| compound | space group | measured | functional | cell volume per atom [Å³/atom] |
|---|---|---|---|---|
| ZnBaO₂ | Cmcm | ZnBaO2 (P3121): volume 16.84 Å³/atom (diffraction) | r2SCAN | 15 |
| Ba2Mn(PO4)2 | P21/c | volume 14.89 Å³/atom (diffraction) | r²SCAN+U | 15 |
| PdBaF₆ | R-3m | - | r2SCAN | 14 |
| LiFe(PO4)(OH) | P-1 | volume 9.71 Å³/atom (293 K, diffraction) | r²SCAN+U | 10 |